DFT results

HSE06 run on tetragonal Pt-Sn compound Pt₄Sn [I4/m, No. 87], (100) face, 9.4 Å thick finished: density of states within about 0.2 eV of the Fermi energy = 0.561 states/eV per atom
HISS run on tetragonal V-Ag compound V₃Ag₂ [I4/mmm, No. 139], (110) face, 4.2 Å thick finished: theoretical E_gap = 0.0 eV
LDA run on MgV2O4 [P3m1] finished: density of states within about 0.4 eV of the Fermi energy = 0.677 states/eV per atom, near-EF spin polarization = 58.07 %, largest local magnetic moment (spin contribution) = 1.429 μB; vs observed: MgV2O4 (tetragonally distorted spinel, I-4m2): ordered moment = 0.47 μB (for V, neutron diffraction)
PBEsol run on tetragonal Ti-Co-Ni compound TiCo₂Ni [P4/mmm, No. 123], neutral point defect V_Ni, 32-site supercell finished: density of states within about 0.4 eV of the Fermi energy = 1.006 states/eV per atom, near-EF spin polarization = -46.41 %, net spin magnetization integrated over the cell = 12.82 μB, largest local magnetic moment (spin contribution) = 0.902 μB
r2SCAN+SOC run on monoclinic Ir-Sn compound Ir₂Sn₃ [C2/c, No. 15], (100) face, 9.9 Å thick finished: theoretical E_gap = 0.0 eV
HSEsol run on monoclinic As1 Cl1 Se1 [P2₁/m, No. 11], nanosheet, 1L finished: theoretical minimum vertical band gap = 1.906 eV
r2SCAN run on tetragonal Al2 Ge1 Te1 [I4̄2d, No. 122] finished: enthalpy of formation = -0.3 eV per atom
LDA run on cubic V-Al-Sn compound V₆AlSn [Pm3̄, No. 200] finished: net magnetic moment μ = 0.0 μ_B/atom
r2SCAN run on rhombohedral chromium aluminum fluoride (CrAlF₆) [R3̄, No. 148] finished: net magnetic moment μ = 0.4 μ_B/atom
HISS run on rhombohedral Ti-Ni compound Ti₃Ni₄ [R3̄, No. 148], point defect Pt_Ti, on 1 of 12 sublattice sites finished: density of states within about 0.4 eV of the Fermi energy = 0.467 states/eV per atom
HSE06 run on tetragonal magnesium zirconium nitride (MgZrN₂) [I4₁/amd, No. 141], (110) face, 11.0 Å thick finished: E_vac − E_CBM = 2.5 eV
DD-RSH-CAM run on rhombohedral potassium strontium tin chloride (K₂SrSnCl₆) [R3, No. 146], point defect Na_K (site 2 of 2), on 1 of 6 sublattice sites finished: theoretical largest spacing between adjacent energy levels near the Fermi level = 6.069 eV, theoretical electronic gap between occupied and empty levels = 6.069 eV
optB88-vdW run on monoclinic S2 Se8 Sn4 Zr1 [Cm, No. 8], nanosheet, 1L finished: ionization potential = 6.1 eV
PBEsol run on orthorhombic calcium tin antimonide (Ca₅Sn₂Sb) [Fmmm, No. 69], point defect Pb_Sn, on 1 of 8 sublattice sites finished: substitutional energy = 0.4 eV
r2SCAN run on NiTa2O6 [P42/mnm], In substituting for Ta, 1 in 8 finished: a-axis lattice constant = 4.715 Å, unit cell dimension c = 9.089 Å, mean distance between the dopant and its 6 nearest neighbours = 2.139 Å, volume change per atom = -0.493 %
r2SCAN+D3(BJ) run on tetragonal ordered Cd₀.₂₅Zn₀.₇₅O [I4̄2m, No. 121] finished: theoretical E_gap = 0.7 eV; vs observed: Cd0.25Zn0.75O (alloy, P63mc): band gap = 2.46 eV (film, near-band-edge luminescence)